Computed values

Compound; Space group; Case; experiment; Theory; Result
Mg-Pd-Pt-Cu compound Mg₃Pd₄Pt₂Cu₃; Pmmm; spin polarisation off; -; r2SCAN meta-GGA; formation enthalpy -0.50 eV/atom
Lu-Ir compound LuIr₂; I4/mmm; -; -; GGA-PBE; "largest local moment 0.23 Bohr magnetons; spontaneous magnetization 0.11 T; magnitude of the spin polarization at the Fermi level 35 %; energy of the lowest non-ferromagnetic order relative to the ferromagnetic state 2 meV per magnetic atom"
potassium chromium fluoride K₃CrF₆; Fm-3m; -; -; r2SCAN+U+rVV10; atomic volume 16.3 Å3/atom
Mn₅GeTe₃; P4/nmm; -; -; r2SCAN+rVV10; theoretical band gap 0.60 eV
TaO₂F; Pnma; -; TaO2F (perovskite-type with empty A site, Pm-3m): band gap 4.1 eV (powder, diffuse reflectance); HSE06 hybrid DFT; theoretical smallest valence-to-conduction band separation at the same k-point 4.63 eV
yellow TlI; -; -; -; r2SCAN+rVV10; total magnetic moment per atom 0.00 Bohr magnetons per atom
manganese rhodium nitride Mn₃RhN; P-4m2; -; -; GGA-PBE; "mass density 8.08 g cm⁻³; signed distance to the hull of all other phases (positive above) -23 meV per atom; cohesive energy 4.83 eV/atom; N(EF) 0.59 per eV per atom"
YPd2Al3; P6/mmm; -; -; r2SCAN meta-GGA; atomic volume 17.4 Å3/atom